Computed values

At the DFT (PBE) level, rhombohedral InSc₂Y₂N₅ (R3m) (ε_biax = -1.5% in the (112̄0) plane) (remark: doubtful) shows an effective mass of electrons of 0.34 mₑ.
At the DFT (PBE) level, monoclinic NiNbHf₂Si₄ (Pm) shows an average nearest-neighbor distance at the 8-coordinate Nb site of 2.680 Å.
At the r2SCAN+rVV10 level, a two-dimensional structure of TaHf₂Se₆ shows a work function Φ of 5.00 eV.
According to DFT (PBEsol), orthorhombic CdAu₂Pt₄Li (Pmmm) (remark: doubtful: it includes the strain energy of another functional's geometry) has a ΔEf of -0.15 eV/atom.
At the r2SCAN meta-GGA level, tetragonal Nb₂HfSr₃O₉ (P4/mmm) shows a density of 6.373 g/cm3, an average nearest-neighbor distance of 2.192 Å, a lattice parameter along the a axis of 4.056 Å, a c-axis lattice parameter of 12.21 Å and an average nearest-neighbor distance at the 6-coordinate Nb site of 2.026 Å.
At the rev-vdW-DF2 level, Na4H3F (Pm-3m) (-1% uniaxial strain along [110]) shows a ΔE vs. the undeformed cell of 0.241 meV/atom and a uniaxial stress σ (positive in tension) of -0.567 GPa.
At the revPBE+D3(BJ) level, trigonal Zn₅CdS₅Se (P3m1) shows a hole conductivity effective mass (directional harmonic mean) of 0.435 mₑ.
According to r2SCAN meta-GGA, La4Sb3 (I-43d) has a calculated bandgap of 0.00 eV. In the lab, it shows a band gap of 0 eV (anti-Th3P4 type, a metal, no gap).
According to DFT (PBE), a sheet of CrS2 (remark: without LO-TO splitting) has a maximum zone-center phonon frequency (no LO-TO splitting) of 504 cm-1.
According to MACE-MPA-0 (machine-learned potential), TiCrN2 (P2/m) has a lowest zone-center optical phonon frequency (negative if imaginary) of 60.86 cm-1.
According to DFT (PBEsol), rhombohedral AlGaSc₂S₆ (R3) (-2% [0001] uniaxial strain) has an average volume per atom of 19.0 A^3/atom.
At the HSE06@PBE level, h-boron nitride (+1.5% [11̄00] uniaxial strain) shows a calculated direct band gap of 4.777 eV. In experiments on BN (hexagonal layered, P63/mmc), the smallest direct gap is 6.36 eV (film, 300 K, photocurrent excitation spectroscopy).